Crystal	Symmetry	Case	Method	ΔH_f [eV atom⁻¹]	experiment
Mg2CoGa3	P63/mmc, #194	-	DFT (r2SCAN)	-0.16	-
Y3Cu4W8O28(AsO4)	C2	-	HSEsol	-2.17	-
HfTaSe	P4/nmm, #129	-	rev-vdW-DF2	-0.76	-
Pb15Zr16TiO48	P1, #1	spin polarization neglected	DFT (r2SCAN)	-2.73	-
ScVO3	Pnma, #62	-	DFT (r2SCAN)	-3.21	-
B2 ScIr	-	-	DFT (r2SCAN)	-1.12	formation enthalpy = -179.4 kJ/mol (powder, direct synthesis calorimetry)
Nd2InTe	R-3m, #166	-	r2SCAN+rVV10	-1.12	-
Ta27N	I4/mmm	no spin	DFT (r2SCAN)	-0.11	-
Ag8InGa7O16	R-3m, #166	-	hybrid DFT (HSE06)	-1.24	-
CdTi6N4	Cmcm, #63	-	r2SCAN+rVV10	-1.49	-
Zn3SeS2	P3m1, #156	-	DFT (r2SCAN)	-0.93	-
Ca3CrZr4(AsO4)8	I-42m	-	B3LYP	-2.24	-